Computed values

orthorhombic Zn2InNS2 (Cmc21) was studied in HSE06 hybrid DFT, where its calculated band gap equals 2.30 eV. monoclinic Cu8Al2Si (C2/m) was studied in r2SCAN, for the best-conducting or the mean polarisation, where its energy of the lowest plasmon for the best-conducting or the mean polarisation equals 17.54 eV. rhombohedral Li3Nb2N4 (R-3m) was studied in r2SCAN meta-GGA, where its density equals 4.97 g/cm³, its energy above competing phases equals 80 meV/atom, its cohesive energy equals 5.11 eV/atom and its states at Fermi level equals 0.38 per eV per atom. BiSiS3 (R-3) was studied in optB86b-vdW, where its volume equals 24.2 Å³ per atom. Within r2SCAN+rVV10, LiNbO2 (P63/mmc) is found to have a volume of 9.4 Å³ per atom. As measured, LiNbO2 (P63/mmc) has a volume of 9.66 Å³/atom (diffraction). the hexagonal NaPd3Hg4Tl(0001) surface (P6/mmm) was studied in r2SCAN meta-GGA, where its work function equals 3.51 eV. Within r2SCAN meta-GGA, the cubic MgPd2Sn(111) surface (Fm-3m) is found to have a work function of 3.61 eV. Within HSE06 hybrid DFT, hexagonal Au3Cr7O12 (P63/mcm) (carriers: holes) (remark: without spin-orbit coupling) is found to have a hole mass in HSE06, in the lightest direction of 0.42 mₑ, an assured density-of-states mass of the holes in HSE06 of 4.67 mₑ, a complexity factor of the holes in HSE06 of 20.4, an assured complexity factor of the holes in HSE06 of 20.4 and a least vertical distance from the holes' band to the next, near its edge, in HSE06 of 0.00 eV.